Simulation summary

According to SevenNet-l3i5 (machine-learned potential), BaPtAuBiSb in P21/m has a cell volume per atom of 27.3 Å3/atom.
According to DFT (r2SCAN), Cs3RbCd2Sn2Te8 in P222 has a conduction-band effective mass of 0.41 m0.
At the PBEsol+SOC level, USbSe in P4/nmm shows a magnetic moment per atom of 0.69 Bohr magnetons per atom. As measured, USbSe (P4/nmm) has a saturation moment per atom of 0.56 μB (5 K, spontaneous moment from easy-axis magnetisation).
At the DFT (LDA) level, a neutral O interstitial in MgCd2Zn4O7 in Cm (42-atom cell, from the pure elements) (remark: doubtful: it includes the strain energy of another functional's geometry) shows a ΔE_f of 0.34 eV.
At the r2SCAN+SOC level, the point defect Si_P in In₃GaPSb₃ in R3m (site fraction 1/4) (remark: doubtful: it includes the strain energy of another functional's geometry) shows a substitution energy E_sub of 1.14 eV.
At the PET-MAD-S 1.6 (machine-learned potential) level, the point defect Na_K in elpasolite K₂LiAlH₆ (site fraction 1/8) shows a substitution energy E_sub of 0.40 eV.
According to DFT (LDA), a (010) film of YAlO3 (about 11 Å thick (on the ordered crystal's own axes), with S for the outermost O) has a CBM depth below vacuum of 4.67 eV.
According to DFT (PBEsol), NiTe in I4/m has a DOS near E_F (about ±0.2 eV) of 0.693 states/eV per atom.
At the DFT (PBEsol) level, the (110) surface plane of Nb₄Mo in I4/m (5.1 Å slab) shows a DOS near E_F (about ±0.2 eV) of 1.256 states/eV per atom.
At the DFT (r2SCAN) level, the (100) surface plane of K₂PdS₂ in Immm (7.2 Å slab) shows an average nearest-neighbor distance of 2.595 Å, a separation of the film's two opposite outermost atomic planes of 5.972 Å and a shortest interatomic contact of 2.118 Å.
According to TM, the point defect Zr_Te (q = 0) in a sheet of ZrTeS₄ (36-atom simulation cell) has a CBM depth below vacuum of 4.77 eV.
At the mBEEF level, Ti₅NbC₂As₂ in Amm2 (remark: doubtful: it includes the strain energy of another functional's geometry) shows an enthalpy of formation of -0.95 eV atom⁻¹.
At the DFT (PBEsol) level, the point defect Vac_Zr (q = 0) (site 2 of 2) in Zr₃Ta₅C₈ in C2/m (relative to the pure elements, supercell of 48 atoms) shows a ΔE_f of 6.68 eV.
According to PBEsol+DMFT, CrFe₄Rh in F4̄3m has a max. long-lived d moment (PM state) of 3.838 μB and a max. instantaneous d moment of 4.029 μB.
According to PBEsol+D3, Ag substituting for Mg in MgCd3S2Se2 in R3m (1 in 4) (remark: doubtful: the moment doesn't fit the electron count, so bands are partly filled on this k-mesh) has a total spin magnetic moment of the cell of 0.518 μB and a maximum local spin moment of 0.135 μB.
At the DFT (r2SCAN) level, the point defect Vac_As (q = 0) in La₂AsSe in P4/mmm (relative to the pure elements, supercell of 32 atoms) shows a ΔE_f of 4.28 eV.
According to DFT (PBEsol), Ta₁₀Nb in C2/m (remark: without LO-TO splitting) has a maximum zone-center phonon frequency (no LO-TO splitting) of 186 cm^-1.
At the DFT (PBEsol) level, Nb₅Mo₃ in P4/mmm (remark: without LO-TO splitting) shows a maximum zone-center phonon frequency (no LO-TO splitting) of 257 cm^-1.
According to DFT (r2SCAN), the (112̄0) surface plane of WN₂ (tungsten dinitride) in P6₄22 (9.7 Å slab) has a surface energy per unit area of 2.68 J/m2.
According to SevenNet-l3i5 (machine-learned potential), Ga2Si2O7 in P21/c has an enthalpy of formation of -2.32 eV atom⁻¹.
According to DFT (r2SCAN), ZrVMoGa₄ in I4̄m2 has a DOS near E_F (about ±0.4 eV) of 0.494 states/eV per atom, a G_H of 91.15 GPa, a Hill-averaged Young's modulus of 228.6 GPa, a mixing enthalpy with respect to I4/mmm ZrV₂Ga₄ and I4/mmm ZrMo₂Ga₄ of -12.64 meV atom⁻¹, a ν_VRH of 0.254 and a longitudinal acoustic velocity (polycrystalline average) of 5.942 km s⁻¹.
According to PET-OMat-S+D3(BJ) (machine-learned potential), HgIn₂PbI₂Cl₂ in Cm has a G_H of 6.81 GPa, a Hill-averaged Young's modulus of 17.69 GPa, a highest Γ-point phonon frequency of the simulation cell of 155.2 cm^-1, a mixing enthalpy with respect to C2/m HgIn₂PbCl₄ and C2/m HgIn₂PbI₄ of 7.785 meV atom⁻¹, a ν_VRH of 0.300 and a longitudinal acoustic velocity (polycrystalline average) of 1.996 km s⁻¹.
At the hybrid DFT (HSE06) level, the point defect S_O (2-fold site) in K₂H₆CoP₂O₈ in C2/m (site fraction 1/16) shows a theoretical widest gap in the density of states around E_F of 4.787 eV, a theoretical energy separation between the highest filled and lowest empty states of 4.787 eV, a total spin magnetic moment of the cell of 6 μB and a maximum local spin moment of 2.729 μB.
According to rev-vdW-DF2, the point defect Vac_S (q = 0) (site 1 of 7) in Mo₄S₇Te in P3m1 (36-atom simulation cell) has a theoretical energy separation between the highest filled and lowest empty states of 0.000 eV.
At the DFT (r2SCAN) level, the point defect Pd_Pt (next to 8 Pt, 2 Sb and 2 Zn) in Pt₆ZnSb in P4/mmm (site fraction 1/24) shows a DOS near E_F (about ±0.4 eV) of 0.487 states/eV per atom.
According to DFT (r2SCAN), the point defect Pb_Bi in Sr₄GaBi in C2/c (site fraction 1/4) has a lattice constant a of 10.44 Å, a unit-cell parameter b of 15.02 Å, a unit-cell edge length c of 7.255 Å, a mean distance between the dopant and its 8 nearest neighbours of 3.518 Å and a change in average atomic volume of 0.129 %.
At the EAM (force field) level, CoPd4Ni4 in I4/mmm shows a K_0 of 160 GPa.
According to HSEsol, the (101̄0) surface plane of Ti₂Cu₃Si in P6₃/mmc (4.2 Å slab) has a theoretical band gap E_g of 0.00 eV.
At the DFT (LDA) level, Ta₇Nb in I4/mmm shows a DOS near E_F (about ±0.2 eV) of 1.380 states/eV per atom.
At the DFT (r2SCAN) level, the point defect Vac_In (q = 0) (site 2 of 6) in In₃AlAs₄ in Cm (48-atom simulation cell) (remark: doubtful: the moment doesn't fit the electron count, so bands are partly filled on this k-mesh) shows a total spin magnetic moment of the cell of 0.555 μB and a maximum local spin moment of 0.130 μB.
According to WC, the point defect Cuᵢ (q = 0) in YSc₂AlO₆ in R3 (40-atom simulation cell) (remark: doubtful: the run may have ended in a false, metastable or unconverged electronic or spin state) has a total spin magnetic moment of the cell of 0.001 μB and a maximum local spin moment of 0.000 μB.
At the DFT (PBEsol) level, a neutral O vacancy (next to 2 Fe and 2 Ti) in FeTi2O5 in Cmcm (48-atom cell) shows a total spin magnetic moment of the cell of 22 μB and a maximum local spin moment of 3.359 μB.